[PET-OMat-S (machine-learned potential)] Al2PtTi (P4/mmm, no. 123): c44 = 95.72 GPa, Poisson's ratio (Voigt–Reuss–Hill average) = 0.324, isotropic aggregate VP = 5.021 km s⁻¹, transverse elastic wave velocity in the polycrystal = 2.561 km s⁻¹, elastic Debye temperature θD = 342.6 K
[HISS] Ca3CoO (Pm-3m), spins parallel: net spin moment = 0.23 μ_B/atom
[LDA+SOC] NiPt3 (P4/mmm, no. 123): net spin moment = 0.02 μ_B/atom
[GGA-PBEsol] Ni2CoTa (Amm2, no. 38), under biaxial strain of +3% in the (001) plane: V/N = 12.1 Å³ per atom
[BLYP] AlLiAuSc (F-43m, no. 216): formation energy per atom = -0.71 eV per atom
[r²SCAN] CrPtF6 (P-1), spins alternating (010) planes (remark: doubtful: it includes the strain energy of another functional's geometry): ΔE vs. ferromagnetic start = -1.86 meV per Cr atom
[EAM (force field)] α-zirconium (P63/mmc, no. 194): V/N = 23.2 Å³ per atom; vs experiment: volume = 23.28 Å³/atom (diffraction)
[MS2] SnIn2F6 (Fm-3m, no. 225): computed direct gap Eg,dir = 3.179 eV
[GGA-PBEsol] Ir3Ce (R-3m, no. 166), ε_[11-20] = -1.6%, uniaxial: computed E_gap = 0.00 eV; vs experiment: unstrained Ir3Ce (R-3m): band gap = 0 eV (a metal, no gap)
[MACE-MPA-0 (machine-learned potential)] LuYH2O2S2 (Pm, no. 6): V/N = 15.3 Å³ per atom
[GGA-PBEsol] BaAl2Ti2O8 (P-3): frequency of the lowest Γ-point optical mode (negative values denote imaginary frequencies) = 82.87 cm^-1, ⟨ε∞⟩ = 3.098, orientationally averaged refractive index in the long-wavelength limit = 1.760, optical birefringence (extraordinary minus ordinary) = 0.006
[LDA] Ti5Te4 (I4/m, no. 87), pressurized to 1.5 GPa: V/N = 20.1 Å³ per atom; vs experiment: Ti5Te4 (I4/m) at ambient pressure: volume = 21.65 Å³/atom (diffraction)
[MEAM (force field)] Cu3Au-type Pt3Ti, ε_[001] = +1%, uniaxial: E_strain = 0.778 meV per atom, uniaxial normal stress (compression negative) = 1.647 GPa
[GGA-PBEsol] FePt6Au (P4/mmm): largest on-site spin moment = 3.172 μB, orbital magnetic moment of the most magnetic element = 0.062 μB
[LDA] ZrPb2O4 (I4/mmm, no. 139), pressurized to 12 GPa: V/N = 14.2 Å³ per atom
[MVS] D022 NbAl3 (I4/mmm): 589 nm reflectivity = 53.64 %, n(589 nm) = 4.463, optical extinction coefficient at a wavelength of 589 nm = 2.943, n(193 nm) = 2.347, optical extinction coefficient at a wavelength of 193 nm = 3.181
[rVV10] PtCo4Fe (P6/mmm, no. 191): computed E_gap = 0.00 eV
[GGA-PBEsol] Al2CrZr3C2 (P3m1, no. 156): near-Fermi-level density of states (DOS, window half-width ≈ 0.2 eV) = 0.473 states/eV per atom, spin polarisation in the vicinity of the Fermi level = 4.11 %, largest on-site spin moment = 1.277 μB
[SevenNet-0 (machine-learned potential)] ReRu2Sb (I4/mmm): frequency of the lowest Γ-point optical mode (negative values denote imaginary frequencies) = -123.2 cm^-1
[r²SCAN+D3(BJ)] C9H10P2 (P21, no. 4): computed E_gap = 3.16 eV
[GGA-PBEsol] NiPdFeMn (P2/m, no. 10) (remark: not the ground state): net spin moment = 1.81 μ_B/atom
[HSE06+D3] PtTi3S8 (R-3m, no. 166), under biaxial strain of +1.5% in the (0001) plane: computed E_gap = 0.95 eV
[r²SCAN+D3(BJ)-ATM] C10H8N2S2 (P21/c, no. 14), pressurized to 2 GPa: V/N = 9.5 Å³ per atom; vs experiment: C10H8N2S2 (P21/c) at ambient pressure: volume = 10.94 Å³/atom (153 K, diffraction)
[r²SCAN] Cu4Ru3 (R3m, no. 160): computed E_gap = 0.00 eV